hybrid DFT (HSE06) run on HgZn2S3 (11-20) surface (space group P3m1), slab thickness = 9.7 Å finished: calculated lowest direct band-gap energy E_dir = 2.461 eV
HSEsol run on silver indium disulfide (space group Pna2_1) finished: calculated lowest direct band-gap energy E_dir = 1.558 eV; vs measured: band gap 2.01 eV (10 K, photoluminescence)
DFT (PBEsol) run on Sr2TiO3F2 (100) surface (space group P4/nmm), slab thickness = 7.5 Å finished: calculated lowest direct band-gap energy E_dir = 3.559 eV
HISS run on TiCo2NiSi2 (100) surface (space group Pmn2_1), slab thickness = 3.6 Å finished: calculated lowest direct band-gap energy E_dir = 0.259 eV
r²SCAN+D4 run on CaCu2S2 (space group P-3m1) finished: calculated lowest direct band-gap energy E_dir = 1.677 eV
HISS run on Na2PdH4 (100) surface (space group I4/mmm), slab thickness = 13.1 Å finished: calculated lowest direct band-gap energy E_dir = 3.956 eV
HISS run on MgNiO3 (0001) surface (space group R-3), slab thickness = 4.5 Å finished: calculated lowest direct band-gap energy E_dir = 4.034 eV
BEEF-vdW run on Cu2CdGeSSe3 (010) surface (space group Cm), slab thickness = 12.0 Å finished: calculated lowest direct band-gap energy E_dir = 0.666 eV
hybrid DFT (HSE06) run on CaInBr3, thin film exposing the (010) face, thickness ~14 Å, Tl replacing the outermost In atoms finished: calculated lowest direct band-gap energy E_dir = 3.853 eV
DFT (PBEsol) run on MgCdZnSe3 (010) surface (space group Imm2), slab thickness = 8.3 Å finished: calculated lowest direct band-gap energy E_dir = 1.850 eV
evGW0@PBEsol run on Li2O (space group P42/mnm), (001) surface, 4.6 Å film (remark: doubtful) finished: calculated lowest direct band-gap energy E_dir = 5.990 eV
hybrid DFT (HSE06) run on CuAlSSe (010) surface (space group Cc), slab thickness = 7.6 Å finished: calculated lowest direct band-gap energy E_dir = 2.985 eV
DFT (PBEsol) run on Ga3Al2As5 (space group I-4m2) finished: calculated lowest direct band-gap energy E_dir = 0.925 eV; vs measured: Al0.40Ga0.60As (alloy, F-43m): band gap 1.92 eV (film, 296 K, band-edge photoluminescence peak energy, composition by AES)
HISS run on InAl4As4Sb (11-20) surface (space group R3m), slab thickness = 8.3 Å finished: calculated lowest direct band-gap energy E_dir = 2.163 eV
HSEsol run on CaCdI4 (space group C2/m), 2D sheet, layer count 1 finished: calculated lowest direct band-gap energy E_dir = 3.562 eV, hole conductivity effective mass (directional harmonic mean) = 0.814 m_0
DFT (r2SCAN) run on La2AgP2O (110) surface (space group C2/m), slab thickness = 8.0 Å finished: calculated lowest direct band-gap energy E_dir = 0.955 eV